PdCoO2 delafossite, +1.5% uniaxial strain along [0001]; r2SCAN; bulk resistivity at room temperature: 5.0 μΩ·cm; vs observed: unstrained PdCoO2 (R-3m): resistivity 3.05 μΩ cm (in the basal plane, 295 K, ion-beam-patterned bars)
MoIrNiZn (I-4m2); r2SCAN; bulk resistivity at room temperature: 30.2 μΩ·cm
TaMoRu4Rh2 (P4/mmm); r2SCAN; bulk resistivity at room temperature: 15.4 μΩ·cm
MgZrIrRh (F-43m), on the lattice of MgTiIrRh; PBEsol; bulk resistivity at room temperature: 7.2 μΩ·cm
YTiSi (P4/nmm); r2SCAN; bulk resistivity at room temperature: 64.8 μΩ·cm
HfYB4 (Pmmm); PBEsol; bulk resistivity at room temperature: 9.6 μΩ·cm
Hf2Sn (I4/mmm), on the lattice of Ti2Sn; PBEsol; bulk resistivity at room temperature: 28.3 μΩ·cm
YZrZn2 (Fm-3m); PBEsol; bulk resistivity at room temperature: 71.4 μΩ·cm